Simulation summary

[r2SCAN] silver palladium chloride (Ag₂PdCl₆) in P312: cell volume per atom = 23 Å³/atom
[r2SCAN] α-molybdenum(III) chloride in C2/m: cell volume per atom = 25 Å³/atom; vs measured: volume 22.22 Å³/atom (diffraction)
[r2SCAN] GdAg3In2 in R3m: cell volume per atom = 22 Å³/atom
[HSE06] strontium platinum titanium oxide (Sr₂PtTiO₆) in I4/m: cell volume per atom = 12 Å³/atom
[r2SCAN] KO3 in P21: cell volume per atom = 16 Å³/atom; vs measured: KO3 (I4/mcm): volume 16.64 Å³/atom (253 K, diffraction)
[r2SCAN+rVV10] magnesium cadmium manganese telluride (MgCd₂MnTe₄) in Pmn2₁: cell volume per atom = 33 Å³/atom
[r2SCAN] Mg5Tl in Cm, no spin: cell volume per atom = 23 Å³/atom
[r2SCAN] Cu₅BSe₄ in I4̄2m: cell volume per atom = 17 Å³/atom
[r2SCAN] Cs₂CuAs₂O₇ in Imm2: cell volume per atom = 24 Å³/atom
[r2SCAN] intermetallic ScMgRhPb in F4̄3m: cell volume per atom = 19 Å³/atom
[PBE] intermetallic Pd₆PtAl in Fm3̄m: cell volume per atom = 15 Å³/atom
[HSEsol] sodium thallium tantalum telluride (Na₂TlTaTe₄) in I4̄2m: cell volume per atom = 32 Å³/atom
[r2SCAN] LuCu2ScS4 in Pmc21: cell volume per atom = 19 Å³/atom
[r2SCAN+rVV10] Cs2PbF6 in P63mc: cell volume per atom = 20 Å³/atom
[PBE] caesium tellurate (Cs₂TeO₄) in P3̄m1: cell volume per atom = 26 Å³/atom
[HSE06] silver barium nitride (AgBaN) in P4₂/mmc: cell volume per atom = 22 Å³/atom
[PBE] cesium rubidium selenide (CsRbSe) in R3̄: cell volume per atom = 57 Å³/atom
[r2SCAN+U] silver copper manganese oxide (Ag₂CuMnO₄) in P2/m: cell volume per atom = 12 Å³/atom
[r2SCAN+rVV10] lithium nickel sulfide (Li₂NiS₂) in P3̄m1: cell volume per atom = 14 Å³/atom
[PBE] Cs3CuF6 in C2/m: cell volume per atom = 22 Å³/atom
[PBE] TaB in Fm-3m: cell volume per atom = 12 Å³/atom; vs measured: TaB (Cmcm): volume 11.21 Å³/atom (diffraction)
[r2SCAN] ScIr3B4 in P63/m: cell volume per atom = 11 Å³/atom; vs measured: volume 10.69 Å³/atom (diffraction)
[r2SCANh] LiCd2GaS4 in I-4: cell volume per atom = 22 Å³/atom
[r2SCAN] intermetallic Cs₂Hg₃In₃ in P6̄m2: cell volume per atom = 40 Å³/atom
[r2SCAN+U] actinium iron oxide (AcFeO₃) in Imma: cell volume per atom = 13 Å³/atom
[r2SCAN] calcium titanosilicate (CaTiSiO₅) in Cmme: cell volume per atom = 13 Å³/atom; vs measured: CaTiSiO5 (P21/c): volume 11.57 Å³/atom (diffraction)
[r2SCAN+rVV10] TcBr4 in P2/m: cell volume per atom = 28 Å³/atom; vs measured: TcBr4 (Pbca): volume 28.38 Å³/atom (157 K, diffraction)
[r2SCAN] europium osmium hydride (Eu₂OsH₆) in P6₃mc: cell volume per atom = 11 Å³/atom
[r2SCAN] GdNi2Al3 in P6/mmm: cell volume per atom = 16 Å³/atom
[HSE06] lithium aluminum disulfide (LiAlS₂) in Pna2₁: cell volume per atom = 20 Å³/atom
[r2SCAN+rVV10] thallium strontium bromide (Tl₃SrBr₅) in P4₁: cell volume per atom = 32 Å³/atom
[r2SCAN] sodium calcium gold oxide (NaCa₂AuO₄) in P4/m: cell volume per atom = 14 Å³/atom